Simulation summary

According to OFR2, a neutral tungsten vacancy (site 1 of 4) in trigonal TaW2N3 (#156) (48-atom host supercell, chemical potentials taken from the elemental phases) (remark: doubtful: it includes the strain energy of another functional's geometry) has a formation energy of 0.41 eV. According to DFT (PBEsol), hexagonal Ca2Mg6Y (#191) has a formation energy of -0.05 eV per atom. According to PBEsol+D3(BJ), a neutral indium vacancy (site 1 of 6) in trigonal In3Se2S (#156) (36-site supercell) (remark: doubtful: the moment doesn't fit the electron count, so bands are partly filled on this k-mesh) has a net spin moment of the cell of 0.556 μB and a largest spin moment on one atom of 0.088 μB. At the r2SCAN meta-GGA level, neutral gold on the tin site (site 1 of 3) in tetragonal Ba2Au3Sn4As (#115) (30-site supercell) shows a density of states within about 0.4 eV of the Fermi level of 0.419 states/eV per atom. According to DFT (PBEsol), a lithium substitutional on zinc (site 2 of 2) in triclinic CdHg2Zn2Te5 (#1) (1 of 6 replaced) has a substitution energy of -0.50 eV. According to HSE06 hybrid DFT, tetragonal CaMgPH (#129) has a computed band gap of 1.81 eV. At the PET-OMat-S (machine-learned potential) level, triclinic MnCrFe4Pt2Pd4 (#2) shows a bulk modulus of 140 GPa. According to DFT (PBEsol), tetragonal Sc8Si (#139) has a density of states within about 0.4 eV of the Fermi level of 1.548 states/eV per atom. At the HSE06+D3 level, monoclinic InAlS3 (#12) shows a volume of 23.6 Å³ per atom. At the PET-OMat-S+D3(BJ) (machine-learned potential) level, a lead substitutional on scandium in orthorhombic SrSc2O4 (strontium scandate) (#63) (1 of 12 replaced) shows a substitution energy of 7.38 eV. According to TM, V substituting for W in Ba2WO5 (Pnma) (1 in 4) has a computed widest gap near the Fermi level of 2.557 eV and a computed gap between filled and empty levels of 0.000 eV. In experiments on undoped Ba2WO5 (Pnma), the band gap is 3.9 eV (powder, UV-vis diffuse reflectance). At the r2SCAN meta-GGA level, a scandium substitutional on magnesium in rocksaline MgMoN2 (1 of 8 replaced) shows a lattice constant a of 2.931 Å, a lattice constant c of 10.51 Å, a mean distance from the doped site to its 6 nearest neighbours of 2.169 Å and a change in volume per atom of 1.329 %. At the HSE06 hybrid DFT level, a neutral aluminum vacancy (next to 10 Al and 2 Ni) in cubic NiAl7 (#225) (64-atom host supercell, Al-rich regime) (remark: doubtful: it includes the strain energy of another functional's geometry) shows a formation energy of 0.78 eV. At the r2SCAN+rVV10 level, tetragonal Sr3Ca4 (#139) shows a density of states within about 0.4 eV of the Fermi level of 1.321 states/eV per atom. At the AM05 level, tetragonal Pt2NiZn(100) surface (#139) (film 9.7 angstroms in thickness) shows a density of states within about 0.2 eV of the Fermi level of 1.004 states/eV per atom, a spin polarisation near the Fermi level of -57.49 % and a largest spin moment on one atom of 0.718 μB. According to DFT (PBEsol), monoclinic Ta11NbSe48I4 (#3) has a hole mass (harmonic mean over directions) of 0.793 m_e, a shear modulus (Hill average) of 8.16 GPa, a Young's modulus (Hill average) of 21.88 GPa, a highest zone-centre vibration of the computed cell of 307.1 cm⁻¹, a Poisson's ratio (Hill average) of 0.341 and a longitudinal speed of sound in a polycrystal of 2.315 km/s.